First-principles data

We ran GFN1-xTB (tight binding) on B2 silver monochloride and found that its volume is 19.0 Å³/atom. Experiment gives AgCl (Fm-3m) a volume of 21.33 Å³/atom (diffraction).
When GaAlS3 (Cc) (+1.5% biaxial strain in the (001) plane) is calculated with GW (G₀W₀@PBE), the calculated smallest direct gap is 3.661 eV.
We ran PET-MAD-S 1.6 (machine-learned potential) on Sn5C3 (P-43m) (remark: without LO-TO splitting) and found that its top optical phonon is 502 cm-1.
When Hg2AsI (R3m) is calculated with PBE+D3(BJ), the energy of formation is -0.12 eV/atom.
We ran optB88-vdW on HgZnSSe (R3m, #160) (at 1 GPa) (remark: without LO-TO splitting) and found that its top optical phonon is 290 cm-1.
We ran DFT-PBEsol on Ti5V3Si8 (Cmmm, #65) (+2% uniaxial strain along [001]) and found that its volume is 13.6 Å³/atom.
When hexagonal gallium mononitride (+4.5% shear strain between [1-100] and [0001]) is calculated with PET-OMat-S (machine-learned potential), the energy relative to the unstrained cell is 7.497 meV/atom and the shear stress is 4.362 GPa.
When WMoS2Se2 (P3m1, #156) (-1% uniaxial strain along [11-20]) is calculated with PBE+D3(BJ) (remark: doubtful), the mean electron mass is 0.51 m_e.
When a two-dimensional structure of NiF2 (nickelous fluoride) is calculated with DFT (LDA), the net moment is 0.67 μB/atom.
When V2MoRu3Si3 (Amm2, #38) is calculated with BLYP, the calculated band gap is 0.00 eV.
When α-tungsten diphosphide (+2% biaxial strain in the (100) plane, other dimensions held) is calculated with DFT-PBEsol, the calculated band gap is 0.00 eV. When unstrained WP2 (Cmc21) is measured, the band gap is 0 eV (a metal, no gap).
We ran MACE-MPA-0 (machine-learned potential) on rutile hafnium(IV) oxide and found that its energy of formation is -3.71 eV/atom. Experimentally, HfO2 (phase not stated) has a formation enthalpy of -1120 kJ/mol (298 K).
When ZnZr2NiIn (Cmmm, #65) is calculated with PET-OMat-S (machine-learned potential), the volume is 18.4 Å³/atom.
When W4Se7Te (P3m1, #156) (-3% biaxial strain in the (0001) plane) is calculated with GFN1-xTB (tight binding), the hole mass (harmonic mean over directions) is 0.585 m_e, the energy relative to the unstrained cell is 22.95 meV/atom and the mean in-plane stress, positive in tension is -6.933 GPa.
When BaCaZr2O6 (Imm2) (-0.75% uniaxial strain along [100]) is calculated with rigid-ion Morse (force field), the volume is 14.0 Å³/atom.
We ran DFT-PBE on Y4PN3 (Pm-3m) and found that its lowest optical phonon at the zone centre (negative if imaginary) is -119.8 cm⁻¹.
We ran DFT-PBE on LaMn3In6 (P21/m, #11) and found that its volume is 22.5 Å³/atom.
We ran DFT-PBE on FePtGe2 (P21, #4) and found that its lattice constant a is 4.790 Å, its lattice constant b is 4.710 Å, its lattice constant c is 5.319 Å, its density is 10.97 g/cm³, its mean distance to the nearest neighbour is 2.453 Å and its β of the conventional cell is 91.18 °.
We ran DFT-PBE on Ga2NP (P3m1, #156) (P3m1 order with 50% unlike pairs) and found that its energy relative to the P3m1 order with 25% unlike pairs is 18.36 meV/atom.
We ran r2SCAN+rVV10 on VMoTe4 (P-6m2, #187) (on the lattice of TaMoTe4) and found that its density of states within about 0.2 eV of the Fermi level is 0.135 states/eV per atom, its spin polarisation near the Fermi level is 49.48 % and its largest spin moment on one atom is 1.257 μB.
We ran DFT-r2SCAN on Sr2ZrRuO6 (I4/m, #87) (-1.5% biaxial strain in the (001) plane) and found that its strain normal to the (001) plane is 1.019 %.
We ran DFT-PBEsol on GaAlNAs (Pmc21) (on the lattice of GaAlNP) and found that its mean distance to the nearest neighbour is 2.028 Å and its mean distance from the As site to its 4 nearest neighbours is 2.369 Å.
When V2RuFe (P4/mmm, #123) (+1.6% biaxial strain in the (100) plane, other dimensions held) is calculated with DFT-PBE, the density of states within about 0.2 eV of the Fermi level is 1.174 states/eV per atom, the spin polarisation near the Fermi level is 40.15 % and the largest spin moment on one atom is 1.513 μB.
We ran DFT (LDA) on PbMgSSe (R3m, #160) (remark: doubtful: it includes the strain energy of another functional's geometry) and found that its energy of formation is -0.83 eV/atom.